DFT results

Crystal	Symmetry	System	Functional	Remark	Calculated band gap [eV]	observed
Ni2AgCu5	C2/m	[001] axis strained uniaxially by +3%	HSE06	-	0.00	-
NaYbO2	R-3m	-	MVS	4f levels left out	5.48	band gap 4.5 eV (optical absorption)
SO2	Aea2	-	LDA	-	2.34	-
WMo2O8	P-3m1	+3% biaxial (001) strain at constant perpendicular cell length	rev-vdW-DF2	-	0.00	-
ilmenite-type LiNbO3	-	sheared by +5.4% between the [1-100] and [0001] axes	HSE06	-	5.58	unstrained LiNbO3 (trigonal, R3c): band gap 4.0 eV
Ba2SrHgO4	P2/m	-	SCAN+rVV10	-	1.59	-
HgCd6Te7	I-4m2	-	HSE06	-	1.21	-
Cs2K2CdAsP	R-3m	R-3m-ordered, unlike-pair fraction 0%	HSE06	-	1.22	-
Sr3ZnO4	Amm2	on the lattice of Ba3ZnO4	GW (G0W0 from r²SCAN)	-	3.00	-
CaIrGaSn	Cmc21	P = 2 GPa	HSE06	-	0.00	-
SrTaNO2	Ima2	-3% biaxial strain in the (001) plane	CAM-B3LYP	-	4.57	unstrained SrTaNO2 (alloy, I4/mcm): band gap 2.16 eV (diffuse reflectance)
Zr2TiCo3Cu6	Fmmm	under biaxial strain of -0.8% in the (001) plane	HISS	-	0.00	-
In2S3	R-3c	-	HSE06	-	1.41	In2S3 (beta, tetragonal, I41/amd): band gap 2.0 eV (single crystal, optical absorption)
NbP2	C2/m	-1% biaxial strain in the (010) plane	HSE06	-	0.00	-
ZrTaW	Imma	-	LAK	-	0.00	-
La3RuGa	Fmmm	+3% shear strain between [001] and [100]	vdW-DF	-	0.00	-
Cs2CaZn2S4	C2/m	-	HSE06	-	3.59	-
CaF2	P63/mmc	-	DD-RSH-CAM	-	11.72	CaF2 (fluorite, Fm-3m): band gap 12.11 eV (298 K)
Zn2PN3	Cmc21	+2% biaxial (001) strain at constant perpendicular cell length	HSE06	-	3.87	unstrained Zn2PN3 (Cmc21): band gap 3.8 eV (powder, 295 K, diffuse reflectance)
SrYF5	P4/mmm	-	PBEsol+SOC	-	6.37	-
tetragonal tungsten bronze K0.6Li0.4NbO3	P4/mbm	under biaxial strain of +1.5% in the (110) plane	HSE06	-	3.03	unstrained K0.6Li0.4NbO3 (P4bm): band gap 3.2 eV (298 K)
Hf2Re3Fe	R-3m	fixed Hf2Mn3Fe cell	PBEsol+DMFT	-	0.00	-
Sr3Ta2TiO9	P-3m1	-2.4% uniaxial strain along [11-20], other dimensions held	HSE06	-	0.00	-
Li2Ti7Nb6O30	P3	-	LAK	-	3.04	-
In4NPAs2	P3m1	P = 1 GPa	LDA	-	0.00	-
LiNbO3-type MgTiO3	-	under biaxial strain of +1% in the (0001) plane	DD-RSH-CAM	-	6.63	unstrained MgTiO3 (R-3): band gap 3.7 eV (298 K)
VFePd4	Cmmm	-	PBEsol+DMFT	-	0.00	-
ordered WS1.5Te0.25Se0.25	P1	-	r²SCAN+D3(BJ)	-	1.06	-
BaSr2Sc2O6	I4/mmm	-	evGW0@r²SCAN	-	3.39	-
KYHfTiO6	F-43m	P = 4 GPa	GW (G0W0 from HSE06)	-	4.37	-
MgRuIn	Amm2	-3.6% biaxial strain in the (001) plane	HSE06	-	0.00	-
Sc2SeTe2	R3m	-	rev-vdW-DF2	-	0.22	-